Within LAK, TaWReP<sub>3</sub> in Cm, monoclinic (remark: doubtful: it includes the strain energy of another functional's geometry) is found to have a formation energy from the elements of -0.45 eV/atom.
Mg<sub>2</sub>ZrSnO<sub>6</sub> in P4/mmm, tetragonal was studied in PBE, where its formation energy from the elements equals -2.01 eV/atom.
ZrNi6Ge3Si3 in P-6m2 was studied in PBEsol, where its formation energy from the elements equals -0.53 eV/atom.
Ti<sub>4</sub>AgCu<sub>3</sub> in Amm2, orthorhombic was studied in PBE, where its formation energy from the elements equals -0.09 eV/atom.
Within PBE, Al4NAs2Sb in R3m is found to have a formation energy from the elements of -0.25 eV/atom.
Within r2SCAN, Ga2NP in P3m1 is found to have a formation energy from the elements of -0.33 eV/atom.
MnFe<sub>3</sub> in R-3m, rhombohedral was studied in PET-OMat-S (machine-learned potential), where its formation energy from the elements equals 0.05 eV/atom.
TaNbBi<sub>2</sub> in Cm, monoclinic was studied in r2SCAN, where its formation energy from the elements equals 0.41 eV/atom.
Within PBE+D3(BJ), SiTiN<sub>2</sub>F<sub>2</sub> in Cmmm, orthorhombic is found to have a formation energy from the elements of -1.60 eV/atom.
Within MACE-MPA-0 (machine-learned potential), TaSi<sub>4</sub>C<sub>5</sub> in Imm2, orthorhombic is found to have a formation energy from the elements of -0.07 eV/atom.
ZrTiCo<sub>2</sub>As<sub>2</sub> in P-4m2, tetragonal was studied in PBEsol, where its formation energy from the elements equals -0.91 eV/atom.
Within PBEsol, Nb<sub>6</sub>CP<sub>5</sub> in P2/m, monoclinic is found to have a formation energy from the elements of -0.69 eV/atom.
cubic perovskite CaSnO<sub>3</sub> in Pm-3m, cubic was studied in r2SCAN, where its formation energy from the elements equals -2.39 eV/atom.
GeYGa<sub>3</sub>Te<sub>7</sub> in P3m1, trigonal was studied in rev-vdW-DF2 (remark: doubtful: it includes the strain energy of another functional's geometry), where its formation energy from the elements equals -0.39 eV/atom.
Within LAK, CrB-type YSi (remark: doubtful: it includes the strain energy of another functional's geometry) is found to have a formation energy from the elements of -0.82 eV/atom. As measured, it has a formation enthalpy of -0.698 eV/atom (298 K).
Within PBEsol, Hf<sub>3</sub>SnO<sub>8</sub> in Fmm2, orthorhombic is found to have a formation energy from the elements of -3.15 eV/atom.
Within PBEsol, LaPtSb in P-6m2 is found to have a formation energy from the elements of -1.16 eV/atom.
Ga<sub>3</sub>Al<sub>3</sub>As<sub>2</sub>PSb<sub>3</sub> in P31m, trigonal (P31m configuration, 33% heteroatomic pairs) was studied in SCAN (remark: doubtful: it includes the strain energy of another functional's geometry), where its formation energy from the elements equals -0.31 eV/atom.
Within PBE, SbGaAs<sub>2</sub> in Cm, monoclinic (remark: doubtful: it includes the strain energy of another functional's geometry) is found to have a formation energy from the elements of 0.02 eV/atom.
Ag<sub>2</sub>CoF<sub>5</sub> in C2/c, monoclinic was studied in PBE+U, where its formation energy from the elements equals -1.75 eV/atom.
Within PBEsol, Y<sub>2</sub>Al<sub>3</sub>N<sub>5</sub> in R-3m, rhombohedral is found to have a formation energy from the elements of -1.34 eV/atom.
marcasite-type FeSe<sub>2</sub> was studied in SevenNet-0 (machine-learned potential), where its formation energy from the elements equals -0.38 eV/atom. When FeSe2 (Pnnm) is measured, the formation enthalpy is -109 kJ/mol (give or take 0.052, at 298 K).
Within revPBE, InTe in F-43m (remark: doubtful: it includes the strain energy of another functional's geometry) is found to have a formation energy from the elements of -0.16 eV/atom. In the lab, InTe (I4/mcm) shows a formation enthalpy of -17.2 kcal/mol (298 K).
Within PBE+D3(BJ), Hf<sub>2</sub>S<sub>3</sub>Se in P3m1, trigonal is found to have a formation energy from the elements of -1.61 eV/atom.